DFT results

| Formula | Space group | System | Method | Atomic volume [A^3/atom] | measured |
|---|---|---|---|---|---|
| O5TaV | No. 6 | - | PET-OMAD-S (machine-learned potential) | 12.4 | O5TaV (Pnma): volume = 16.19 Å³/atom (diffraction) |
| HfZr2O6 | I4/mmm | at 12 GPa | MACE-MPA-0+D3(BJ) (machine-learned potential) | 10.6 | - |